DFT results

compound & symmetry & case & expt. & theory & remark & result \\
\hline
Sn2Rh3La3Sb & Amm2 & - & - & DFT-PBE & - & average volume per atom 23.6 Å³/atom \\
MgNaAs & P4/nmm & S-for-As substitution (SAs), 1 in 8 & - & DFT-PBEsol & doubtful: it includes the strain energy of another functional's geometry & ΔE_sub -0.31 eV \\
AlIn2P3 & P-3m1 & - & - & DFT-PBE & - & unit-cell edge length a 3.810 Å; unit-cell edge length c 9.333 Å \\
Ga2PAs(1 0 0) surface & P-4m2 & 9.8 Å film & bulk Ga2PAs (alloy, F-43m): band gap = 2.0 eV (300 K) & HSE06@PBE & - & calculated energy gap 1.40 eV \\